Simulation summary

* NdMo<sub>2</sub>SiN in Cmcm: DFT (PBE) bulk modulus 171 GPa
* LaSbOSe<sub>2</sub> in P2<sub>1</sub>/c, start: r²SCAN: G0W0@r2SCAN least direct gap by G0W0 from r2SCAN 1.43 eV, excess of the least direct gap over the band gap by G0W0 from r2SCAN 0.00 eV; vs expt.: LaSbOSe2 (P4/nmm): band gap = 1.0 eV (powder, diffuse reflectance)
* Ca<sub>2</sub>MgP<sub>2</sub> in Cmc2<sub>1</sub>: HSE06 hybrid DFT computed least direct gap 2.39 eV
* KGaTe<sub>2</sub> in I-42d: r2SCAN meta-GGA density 4.15 g/cm³, energy above competing phases 35 meV/atom, cohesive energy 2.87 eV/atom
* LiNdTiO<sub>4</sub> in P4/nmm: HSE06 hybrid DFT (remark: 4f levels left out) computed band gap 4.1 eV
* YMnFeO<sub>4</sub> in C2/m: r2SCAN meta-GGA gain of a non-collinear order over the lowest collinear one 0.0 meV per magnetic atom, gain of a non-collinear order with the crystal held 0.0 meV per magnetic atom, gain of a non-coplanar order over the lowest flat or collinear one 0.0 meV per magnetic atom, gain of the lowest order found, collinear or not, over the try's own 0.0 meV per magnetic atom, net moment per magnetic atom with spins free to turn 0.00 μB, magnetisation with spins free to turn 0.00 T
* PaNSe in P4/nmm: r2SCAN+rVV10 net magnetic moment 0.0 μB/atom
* Cu2ZnSnSe2S2 in Fmm2: r2SCAN meta-GGA formation energy -0.5 eV/atom